{"compound": "HfPtNiZn", "space_group": "F-43m", "system": "neutral Pt-on-Hf antisite, 32-atom cell", "method": "r2SCAN+SOC", "density of states N(E) averaged over approximately E_F ± 0.4 eV [states/eV per atom]": 0.550}
{"compound": "tantalum diarsenide (TaAs2)", "space_group": "No. 12", "method": "HSE06", "theoretical gap between the highest occupied and lowest unoccupied levels [eV]": 0.028}
{"compound": "θ-Al2Cu", "system": "neutral Cu vacancy (VCu), supercell size: 24 atoms, chemical potential limit: Al-rich", "method": "PBEsol", "E_form [eV]": 0.61}
{"compound": "ordered NbS0.5Se1.5", "space_group": "No. 187", "system": "neutral S vacancy (VS), 36-atom host supercell", "method": "r2SCAN", "density of states N(E) averaged over approximately E_F ± 0.4 eV [states/eV per atom]": 0.629}
{"compound": "CuAl2AsSe2", "space_group": "I-4m2", "system": "(100) surface, 9.9 Å film", "method": "PBEsol+D3(BJ)", "remark": "doubtful: it includes the strain energy of another functional's geometry", "surface energy γ [J/m2]": 0.95}
{"compound": "Ag2 Cu3 (10-11) surface", "space_group": "No. 166", "system": "film thickness 4.7 Å", "method": "vdW-DF-cx", "remark": "doubtful: it includes the strain energy of another functional's geometry", "surface energy γ [J/m2]": 1.71}
{"compound": "Al1 Cr1", "space_group": "No. 62", "system": "neutral Cr vacancy (VCr) (next to 10 Al and 4 Cr), 32-atom host supercell", "method": "PBEsol", "remark": "doubtful", "average outward displacement of the defect's nearest neighbors [Å]": -0.017, "maximum atomic displacement in the host lattice [Å]": 0.335}
{"compound": "Ag2 Al1 Ga1 S1 Se3", "space_group": "No. 1", "method": "HSE06", "ΔE_f [eV/atom]": -0.70}
{"compound": "IrPd5", "space_group": "P-6m2", "system": "(11-20) surface, 6.8 Å film", "method": "HSE06", "remark": "doubtful: it includes the strain energy of another functional's geometry", "surface energy γ [J/m2]": 1.62}
{"compound": "Ba5 Ca1", "space_group": "No. 189", "method": "r2SCAN", "theoretical band gap [eV]": 0.00}
{"compound": "Mg1 Sc5 Se6", "space_group": "No. 12", "system": "neutral Se self-interstitial (Se_i), 36-atom host supercell", "method": "HSE06", "density of states N(E) averaged over approximately E_F ± 0.4 eV [states/eV per atom]": 0.364}
{"compound": "Al8C3N4", "space_group": "R-3m", "system": "Si substituting for Al (next to 3 C), 12.5% Si", "method": "r2SCAN", "lattice parameter a [Å]": 3.190, "c-axis length [Å]": 54.77, "avg. dopant–NN distance (3 neighbors) [Å]": 1.896, "relative variation of the volume per atom [%]": -2.501}
{"compound": "Ag1 Co2 Ni1 (110) surface", "space_group": "No. 99", "system": "film thickness 3.7 Å", "method": "PBEsol", "mean NN distance [Å]": 2.349, "z_max − z_min of the slab's atomic positions [Å]": 2.148, "shortest interatomic distance d_min [Å]": 2.250}
{"compound": "Hf1 N6 Nb1 Ti4", "space_group": "No. 99", "system": "neutral Ti on the Nb site (TiNb), 48-atom simulation cell, with respect to the elemental phases", "method": "HSE06", "remark": "doubtful: it includes the strain energy of another functional's geometry", "E_form [eV]": -1.52}
{"compound": "Ba1 Cu2 Pt3", "space_group": "No. 191", "system": "neutral Cu on the Pt site (CuPt), 36-atom host supercell", "method": "r2SCAN", "density of states N(E) averaged over approximately E_F ± 0.4 eV [states/eV per atom]": 0.431}
{"compound": "Cl4 Cs1 Cu2 Tl1 (010) surface", "space_group": "No. 23", "system": "film thickness 7.9 Å", "method": "LDA", "conduction band minimum below the vacuum level [eV]": 2.70}
{"compound": "Ca6 O1 S1 Si2", "space_group": "No. 12", "method": "HSE06", "effective mass of electrons [m_0]": 0.25}
{"compound": "Pb1 S5 Sn4 (100) surface", "space_group": "No. 79", "system": "film thickness 18.3 Å", "method": "HISS", "valence band maximum below the vacuum level [eV]": 4.89}
{"compound": "Al1 Ni2 Ti1", "space_group": "No. 194", "system": "Tl at the Al position (TlAl), on 1 of 8 sublattice sites", "method": "LDA", "density of states N(E) averaged over approximately E_F ± 0.4 eV [states/eV per atom]": 0.706}
{"compound": "YBr3", "space_group": "R-3", "system": "sheet, 1 layer", "method": "HSE06+D3(BJ)", "theoretical band gap [eV]": 5.34}
{"compound": "Fe5 Ga1 Ti4 (101) surface", "space_group": "No. 123", "system": "film thickness 8.6 Å", "method": "r2SCAN+rVV10", "remark": "doubtful: it includes the strain energy of another functional's geometry", "surface energy γ [J/m2]": 2.66}
{"compound": "Ge1 Ni3 Si2 Ti3 (10-10) surface", "space_group": "No. 189", "system": "film thickness 21.0 Å", "method": "HSEsol", "theoretical band gap [eV]": 0.00}
{"compound": "Cd1 O6 Rb2 Se2", "space_group": "No. 166", "system": "Sb at the Se position (SbSe), on 1 of 6 sublattice sites", "method": "N12", "theoretical largest eigenvalue gap in the neighborhood of the Fermi level [eV]": 2.765, "theoretical gap between the highest occupied and lowest unoccupied levels [eV]": 0.560, "measured": "undoped Cd1 O6 Rb2 Se2 (R-3m): band gap = 4.75 eV (powder, UV-vis diffuse reflectance)"}
{"compound": "Ba2 Ir1 Mn1 O6", "space_group": "No. 225", "system": "neutral Mn vacancy (VMn), 40-atom host supercell", "method": "r2SCAN-L", "largest atomic spin magnetic moment [μ_B]": 3.242}
{"compound": "As2 Hg1 (10-11) surface", "space_group": "No. 164", "system": "film thickness 13.9 Å", "method": "PBEsol", "workfunction [eV]": 4.58}
{"compound": "Au1 La5 Pd2", "space_group": "No. 140", "system": "neutral La vacancy (VLa) (14-fold site), 32-atom simulation cell, with respect to the elemental phases", "method": "vdW-DF-cx", "remark": "doubtful: it includes the strain energy of another functional's geometry", "E_form [eV]": 1.61}
{"compound": "Ta6Cr5Mn", "space_group": "Immm", "method": "rMS-RPBEl", "density of states N(E) averaged over approximately E_F ± 0.4 eV [states/eV per atom]": 0.953}
{"compound": "CdZn4Se4Te", "space_group": "Imm2", "system": "(010) surface, 4.1 Å film", "method": "LDA", "remark": "doubtful: it includes the strain energy of another functional's geometry", "surface energy γ [J/m2]": 0.39}
{"compound": "WMoRh2Co4", "space_group": "Amm2", "system": "Re substituting for Mo, 1 in 4", "method": "PBEsol", "density of states N(E) averaged over approximately E_F ± 0.4 eV [states/eV per atom]": 0.851, "spin polarisation in the vicinity of the Fermi level [%]": -1.36, "total magnetic moment per cell [μ_B]": 6.281, "largest atomic spin magnetic moment [μ_B]": 0.544}
{"compound": "Ba1 Cu2 Ga5", "space_group": "No. 71", "method": "PET-OMat-S (machine-learned potential)", "remark": "without LO-TO splitting", "highest Γ-point phonon frequency [cm^-1]": 248}
{"compound": "Ru2 V3 (110) surface", "space_group": "No. 123", "system": "film thickness 8.4 Å", "method": "PBEsol", "surface energy γ [J/m2]": 2.87}
{"compound": "Pt3 Ru2", "space_group": "No. 166", "method": "MACE-MPA-0 (machine-learned potential)", "remark": "without LO-TO splitting", "highest Γ-point phonon frequency [cm^-1]": 223}